Calculated properties

Compound & Space group & System & Functional & Remark & Result & observed \\
\hline
TiMoC & No. 8 & - & LAK & - & enthalpy of formation -0.50 eV/atom & - \\
Ba4As5P7 & P1 & - & HSE06 & - & ω_max(Γ) of the simulation cell 467.4 cm⁻¹; formation energy referenced to the P21/c phases of BaP3 and BaAs3 18.23 meV per atom & - \\
ordered In0.5Al0.5Te & No. 166 & - & LDA & - & DOS within ~0.2 eV of EF 0.353 states/eV per atom; Fermi velocity averaged over the Fermi surface 7.402 10⁵ m/s; Drude ħω_p (rms average over x, y and z) 3.627 eV; intraband plasma frequency ωp (E ∥ ab) 3.400 eV; Drude plasma energy ħω_p along the c axis 4.043 eV; bulk resistivity × MFP, directional mean 30.16 10⁻¹⁶ Ω m² & - \\
Fr2MoAgCl6 & No. 225 & - & HSE06 & - & theoretical bandgap 2.55 eV & - \\
In2AlAsSb2 & No. 44 & - & PBEsol & - & ω_max(Γ) of the simulation cell 311.8 cm⁻¹ & - \\
hexagonal BN & - & +2.4% biaxial strain in the (0001) plane & GFN1-xTB (tight binding) & - & elastic strain energy 33.33 meV per atom; mean in-plane stress (negative in compression) 22.66 GPa & - \\
VMo3Cu4Al4 & No. 107 & - & PBEsol & - & speed of sound (longitudinal, polycrystalline) 5.930 km/s; polycrystalline shear wave velocity 2.976 km/s; elastic Debye temperature θD 415.3 K & - \\
TaHf2W3 & No. 123 & on the lattice of TaNb2W3 & PBEsol & - & DOS within ~0.2 eV of EF 1.188 states/eV per atom & - \\
ordered KLi2As0.5Sb0.5 & No. 25 & - & HISS & - & polycrystalline shear wave velocity 2.264 km/s; elastic Debye temperature θD 253.9 K & - \\
NbRh2Al & P4/mmm & on the lattice of MoRh2Al & MN12-L & - & DOS within ~0.2 eV of EF 0.481 states/eV per atom; Fermi velocity averaged over the Fermi surface 6.451 10⁵ m/s & - \\
B2 PdCu & Pm-3m & - & HSE06 & - & atomic volume 13.5 A^3/atom & volume = 13.34 Å³/atom (diffraction) \\
Fe2Pd & Cmmm & - & PBEsol & - & minimum optical phonon frequency ω_min at the Γ point (imaginary modes negative) 117.0 cm⁻¹ & - \\
GaAuBi2 & R3m & at 3 GPa & PBEsol & without LO-TO splitting & ω_max(Γ) 190 cm⁻¹ & - \\
CaPdCuZn & R3m & - & PET-MAD-S 1.6 (machine-learned potential) & without LO-TO splitting & ω_max(Γ) 220 cm⁻¹ & - \\
HgIn4Sb4S & R3m & +2% uniaxial strain along [1-100], other dimensions held & PBEsol & - & elastic strain energy 2.725 meV per atom; uniaxial stress (+ tensile, − compressive) 1.308 GPa & - \\
Ba2SrV2O8 & No. 166 & - & r²SCAN+D3(BJ) & - & theoretical bandgap 4.18 eV & - \\
MnAl2Te4 & I-42m & - & HISS & - & atomic volume 31.8 A^3/atom & - \\
Ba5Sb2P2 & No. 9 & - & r²SCAN+rVV10 & - & atomic volume 36.4 A^3/atom & - \\
β-PbO2 & - & +0.5% biaxial strain in the (110) plane & r2SCAN & - & atomic volume 14.2 A^3/atom & unstrained PbO2 (P42/mnm): volume = 13.88 Å³/atom (diffraction) \\
YAl2InO6 & No. 148 & - & SevenNet-l3i5 (machine-learned potential) & - & minimum optical phonon frequency ω_min at the Γ point (imaginary modes negative) 84.33 cm⁻¹ & - \\
Y2Ni2Te & No. 187 & +1% biaxial strain in the (0001) plane & r2SCAN & without LO-TO splitting & ω_max(Γ) 225 cm⁻¹ & - \\
Cs2MoOF5 & I4mm & - & HSE06 & doubtful: two programs disagree under PBEsol & atomic volume 22.3 A^3/atom & - \\
RbAgF2 & R-3m & - & BEEF-vdW & - & bulk modulus 15 GPa & - \\
In2Sn & No. 12 & - & r2SCAN & - & atomic volume 26.7 A^3/atom & - \\